Calculated properties

MnPdPtCo [P4mm]
functional: MACE-MPA-0 (machine-learned potential)
remark: doubtful: it relaxed to a cell whose proportions differ from the given one's by over 8%
wavenumber of the lowest-lying optical phonon at the Brillouin zone centre (negative if imaginary): 80.18 cm-1

Zr₃TiO₆Se₂ [Pm], 12 GPa
functional: GW (G₀W₀@PBE)
theoretical energy gap: 2.40 eV

K3GdF6 [P21/c]
functional: PBE+U
unit-cell parameter a: 6.446 Å
b: 6.689 Å
cell length c: 11.17 Å
β angle of the conventional unit cell: 124.3 deg
experiment: a = 6.376, b = 6.592 Å (single crystal, single-crystal X-ray diffraction, on the paper's own axes)

Pb2Si3C5 [P3m1]
functional: PET-OMat-S (machine-learned potential)
elastic stiffness constant C44: 78.19 GPa

B₃P₂As [I4̄m2], under uniaxial strain of -0.5% in the [100] direction
functional: PBEsol
hole effective mass mh* harmonically averaged over directions: 0.259 mₑ
strain energy: 0.360 meV per atom
σ (uniaxial, tension positive): -1.805 GPa

CuP₂SbSe₆ [C2]
functional: MACE-MPA-0+D3(BJ) (machine-learned potential)
remark: without LO-TO splitting
maximum zone-center phonon frequency (no LO-TO splitting): 425 cm-1

ZrTa₄C₅ [C2/m]
functional: PET-OMat-S (machine-learned potential)
volume per atom: 11.5 A^3/atom

Li6PdV2F18 [C2]
functional: r²SCAN
theoretical gap between occupied and unoccupied bands at the sampled k-points (may overestimate the band gap, reported as 0 below 0.1 eV): 0.74 eV